{"formula": "TiW₂NbSe₈", "sg": "P-6m2", "xc": "r2SCAN+rVV10", "density of states within about 0.4 eV of the Fermi level [states/eV per atom]": 0.327}
{"formula": "HfZrCoSi₂", "sg": "I-4m2", "xc": "DFT-r2SCAN", "net magnetic moment [μB per atom]": 0.30}
{"formula": "Ta₃B₂", "sg": "P4/mbm", "case": "Cd incorporated on the Ta sublattice (Cd_Ta) (6-fold site), substituted fraction x = 1/24", "xc": "HSE12s", "density of states within about 0.4 eV of the Fermi level [states/eV per atom]": 0.253}
{"formula": "ordered AlP₀.₄Sb₀.₆", "sg": "Imm2", "case": "(100) slab, thickness t = 6.2 Å", "xc": "DFT-HSE06", "mean distance to the nearest neighbour [Å]": 2.469, "distance between the film's outermost nuclei [Å]": 4.991, "shortest distance between two atoms [Å]": 2.327}
{"formula": "Ti₃Ru₃Ni₂Al₂", "sg": "Amm2", "xc": "DFT-HSE06", "calculated band gap [eV]": 0.00}
{"formula": "Ni₄InSb", "sg": "Cmcm", "xc": "PBEsol+DMFT", "largest lasting moment of a d shell in the paramagnet [μB]": 0.093, "largest instantaneous moment of a d shell [μB]": 0.990, "mass enhancement of the quasiparticles": 1.429}
{"formula": "Au₃Zn₂Cu₆", "sg": "C2/m", "xc": "PET-OMat-S (machine-learned potential)", "volume [Å³ per atom]": 14.0}
{"formula": "BaPtS₆", "sg": "P-1", "case": "neutral S vacancy (V_S) (next to 1 Pt and 1 S), cell size N_atoms = 24", "xc": "DFT-HSE06", "calculated widest gap near the Fermi level [eV]": 1.863, "calculated gap between filled and empty levels [eV]": 1.863}
{"formula": "Ir₂O₂F₃", "sg": "C2/c", "case": "(001) slab, thickness t = 10.8 Å", "xc": "DFT (LDA)", "work function [eV]": 6.24}
{"formula": "alpha-PbBiVO₅", "case": "neutral Bi-on-vanadium antisite defect (Bi_V), 32-atom host supercell, chemical potentials taken from the elemental phases", "xc": "DFT-PBEsol", "remark": "doubtful: this method may have relaxed the cell to another structure than the given one", "formation energy [eV]": 7.27}
{"formula": "Zr₂Ti₂VN₅", "sg": "I4mm", "case": "(110) slab, thickness t = 8.7 Å", "xc": "DFT-r2SCAN", "mean distance to the nearest neighbour [Å]": 2.065, "distance between the film's outermost nuclei [Å]": 6.749, "shortest distance between two atoms [Å]": 1.955}
{"formula": "Heusler TaCo₂Al", "measured": "ordered moment 0.75 μB (for Co)", "xc": "DFT (LDA)", "density of states within about 0.4 eV of the Fermi level [states/eV per atom]": 0.756, "spin polarisation near the Fermi level [%]": -6.31, "largest spin moment on one atom [μB]": 0.734}
{"formula": "MoRuAl₄", "sg": "Cmmm", "case": "(010) slab, thickness t = 16.9 Å", "xc": "WC", "remark": "doubtful: it includes the strain energy of another functional's geometry", "surface energy [J/m²]": 1.11}
{"formula": "Pb₂Cd₂SnSe₅", "sg": "R-3m", "xc": "DFT-HSE06", "formation energy [eV per atom]": -0.56}
{"formula": "AuCu3Al2", "sg": "I41/amd", "case": "(001) surface, 17.2 Å film", "xc": "DFT-r2SCAN", "density of states within about 0.2 eV of the Fermi level [states/eV per atom]": 0.280}
{"formula": "lutetium orthovanadate", "case": "(001) slab, approximately 8 Å thick, indexed in the ordered unit cell, with S on the outermost O sites", "xc": "PBEsol+DMFT", "largest lasting moment of a d shell in the paramagnet [μB]": 0.051, "largest instantaneous moment of a d shell [μB]": 1.596}